| Crystal | Symmetry | System | Functional | Theoretical band gap [eV] | experiment |
|---|---|---|---|---|---|
| Ne | #194 | at 8 GPa | B3PW91 | 16.3 | Ne (Fm-3m) at ambient pressure: optical gap = 17.36 eV (n=1 exciton in VUV absorption) |
| GaAl₂Sc₂N₅ | #166 | - | GW (G₀W₀@HSE06) | 2.7 | - |
| In₂Mg₂O₃Te₂ | #164 | - | r²SCAN+D3(BJ) | 0.0 | - |
| CaPb₄O₅ | #87 | - | HSE06 hybrid DFT | 1.4 | - |